First-principles data

Measurements on Na3InP2 (P21/c) find a volume of 22.15 Å³/atom (diffraction). Na3InP2 (Ibam, #72) was studied in DFT (PBEsol), where its volume equals 24.4 Å³ per atom.
SnBi4Se7 (P-3m1) was studied in revTPSS, where its mean electron effective mass equals 0.15 electron masses.
Within QSGW, Cl (P21/c, #14) is found to have a calculated band gap of 6.32 eV.
AlB2 (P6/mmm, #191) was studied in DFT (PBEsol), where its elastic constant C33 equals 397.4 GPa, its elastic constant C44 equals 45.87 GPa and its Poisson's ratio (Hill average) equals 0.231.
Within DFT-LDA, Hf2GeS4Se2 (Cm, #8) (uniaxial strain ∥ [010]: -1.5%) is found to have an energy relative to the unstrained cell of 1.971 meV/atom and a uniaxial stress, positive in tension of -1.798 GPa.
ZrPd2Zn (I4/mmm) was studied in MACE-MPA-0 (machine-learned potential) (remark: without LO-TO splitting), where its highest zone-center phonon frequency equals 181 cm⁻¹.
Within r2SCAN meta-GGA, LiInAs (P-3m1, #164) is found to have a formation energy of -0.58 eV per atom.
InGa5NPSb4 (Pmm2, #25) was studied in r2SCAN meta-GGA, where its volume equals 24.6 Å³ per atom.
Within PET-MAD-S 1.6 (machine-learned potential), ZrRuAl2 (F-43m) is found to have a volume of 16.0 Å³ per atom.
Mg2Cd4TeSSe4 (C2/m, #12) (biaxially strained by -0.75% in the (001) plane) was studied in r2SCAN meta-GGA, where its volume equals 22.5 Å³ per atom.
Within DFT (PBEsol), Zr2Hf3Ir (R-3m) is found to have a lowest optical phonon at the zone centre (negative if imaginary) of 49.08 cm⁻¹.
ScAg2Zn3 (P6/mmm, #191) was studied in PET-MAD-S 1.6 (machine-learned potential), where its lowest optical phonon at the zone centre (negative if imaginary) equals -32.52 cm⁻¹.
Within HSE06 hybrid DFT, BaAuZnGa2 (I-4m2, #119) is found to have a calculated band gap of 0.00 eV.
PtAg5 (Cmmm, #65) was studied in PET-OMat-S (machine-learned potential) (remark: without LO-TO splitting), where its highest zone-center phonon frequency equals 166 cm⁻¹.
Within r2SCAN meta-GGA, NbGaF6 (R-3, #148) (remark: doubtful) is found to have a hole mass (harmonic mean over directions) of 1.047 m_e.
Within r2SCAN meta-GGA, Heusler MnRh2Sn (Fm-3m, #225) is found to have a density of states within about 0.2 eV of the Fermi level of 0.296 states/eV per atom, a mean Fermi velocity of 6.257 10⁵ m/s, a spin polarisation near the Fermi level of 59.45 % and a largest spin moment on one atom of 4.093 μB.
SrTiP2O8 (P-3, #147) was studied in HISS+SOC, where its elastic constant C33 equals 81.61 GPa, its elastic constant C44 equals 30.04 GPa, its Poisson's ratio (Hill average) equals 0.239, its longitudinal speed of sound in a polycrystal equals 4.955 km/s, its transverse speed of sound in a polycrystal equals 2.901 km/s and its elastic Debye temperature equals 410.6 K.
LaInC (P4/nmm, #129) was studied in r2SCAN meta-GGA, where its volume equals 24.6 Å³ per atom.
Zr2ZnGa (P4/mmm, #123) was studied in DFT (PBEsol), where its lowest optical phonon at the zone centre (negative if imaginary) equals 119.9 cm⁻¹.
In the lab, Ta3N5 (orthorhombic Ta3N5, Cmcm) shows a highest zone-centre phonon of 910 cm⁻¹ (film, 300 K, Raman spectroscopy). Within r2SCAN meta-GGA, orthorhombic Ta3N5 (biaxially strained by +2.25% in the (010) plane) (remark: without LO-TO splitting) is found to have a highest zone-center phonon frequency of 877 cm⁻¹.
NaHg2GaTe4 (I-42m, #121) (lattice fixed to that of AgHg2GaTe4) was studied in DFT (PBEsol) (remark: without LO-TO splitting), where its highest zone-center phonon frequency equals 220 cm⁻¹.
Within DFT (PBEsol), CaSb (P63/mmc, #194) is found to have a lattice constant a of 4.770 Å, a lattice constant c of 6.403 Å, a density of 4.260 g/cm³ and a mean distance to the nearest neighbour of 3.185 Å.
When unstrained AlSb (F-43m) is measured, the band gap is 1.62 eV (300 K). Within DFT-LDA, zinc-blende AlSb (biaxially strained by +2.4% in the (110) plane) is found to have a calculated band gap of 0.85 eV.
Mg2AsP3 (C2, #5) was studied in r2SCAN meta-GGA, where its formation energy equals -0.45 eV per atom.
Y4CNO2 (I4/mmm, #139) was studied in r2SCAN meta-GGA, where its density equals 5.853 g/cm³, its mean distance to the nearest neighbour equals 2.432 Å, its lattice constant a equals 4.909 Å, its lattice constant c equals 9.739 Å and its mean distance from the Y site to its 6 nearest neighbours equals 2.448 Å.
Ba2GeTe4 (P21/m, #11) was studied in HSE06 hybrid DFT, where its volume equals 38.7 Å³ per atom.
Within DFT (PBEsol), Cd4Al3GaAs4O4 (P1) is found to have an elastic Debye temperature of 274.4 K.
Ti4Ru3In (P4/mmm, #123) was studied in PET-OMat-S (machine-learned potential), where its bulk modulus equals 165 GPa.
CsRbCaBr4 (I4mm) (on the lattice of CsRbCaCl4) was studied in DFT (PBEsol), where its lowest optical phonon at the zone centre (negative if imaginary) equals 29.38 cm⁻¹, its mean electronic relative permittivity equals 3.136, its long-wavelength refractive index (mean over directions) equals 1.771 and its birefringence (extraordinary less ordinary index) equals 0.004.
Within r2SCAN meta-GGA, Ag2RuBr6 (Fm-3m) (on the lattice of K2RuBr6) (remark: doubtful: the run may have ended in a false, metastable or unconverged electronic or spin state) is found to have a lowest optical phonon at the zone centre (negative if imaginary) of -153.1 cm⁻¹.
SrMgZn4 (P6/mmm, #191) was studied in r2SCAN meta-GGA, where its resistivity times mean free path, ρλ (along c) equals 62.50 10⁻¹⁶ Ω m².
Within OFR2, SrPb2Bi (P4/mmm, #123) is found to have a volume of 30.8 Å³ per atom.